1. Sr2CoO4 (space group C2/m): r2SCAN+U mean atomic volume 14.9 Å^3/atom
2. GeF2 (germanium(II) fluoride) (space group P3_121): r2SCAN+rVV10 mean atomic volume 15.5 Å^3/atom; vs experimental value: GeF2 (P212121): volume 16.73 Å³/atom (diffraction)
3. HoIr2B2 (space group Fddd): PBE mean atomic volume 14.6 Å^3/atom
4. NaMgAlF6 (space group Cm): r²SCAN mean atomic volume 11.5 Å^3/atom
5. Y2Co3 (space group Immm): PBE mean atomic volume 17.7 Å^3/atom
6. PaON (space group Pnma), no spin: r2SCAN+rVV10 mean atomic volume 12.4 Å^3/atom
7. LaBeZnH7 (space group Cm): r2SCANh mean atomic volume 9.5 Å^3/atom
8. LuZn2 (space group Imma): r²SCAN mean atomic volume 18.5 Å^3/atom
9. CsAgCl2 (space group P2/m): r²SCAN mean atomic volume 33.9 Å^3/atom; vs experimental value: CsAgCl2 (Cmcm): volume 29.84 Å³/atom (diffraction)
10. Ce3Cu3Ge2Si (space group P-62m): r²SCAN mean atomic volume 20.8 Å^3/atom
11. SbSBrCl6 (space group P-1): r2SCAN+D4 mean atomic volume 29.9 Å^3/atom
12. KSc(C2O4)2·2H2O (space group P6_222): r2SCAN+rVV10 mean atomic volume 12.8 Å^3/atom
13. Co3Hf2F15 (space group P2/m): r2SCAN+U mean atomic volume 16.5 Å^3/atom
14. CrB-type scandium monosilicide: r²SCAN mean atomic volume 18.1 Å^3/atom
15. HfZrTi4 (space group P6/mmm): r²SCAN mean atomic volume 19.1 Å^3/atom
16. CdSiP2 (cadmium silicon diphosphide) (space group I-42d): HSEsol mean atomic volume 20.8 Å^3/atom